Benchmark for Ca2Fe2Si5O14(OH) (P-1)

### Density
| source | value | notes |
|---|---|---|
| r²SCAN+U | 3.38 g/cm³ | calculated |
| measured | 3.4 g/cm³ | babingtonite, from specific gravity |

### Volume
| source | value | notes |
|---|---|---|
| r²SCAN+U | 11.28 Å³/atom | calculated |
| measured | 11.68 Å³/atom | diffraction |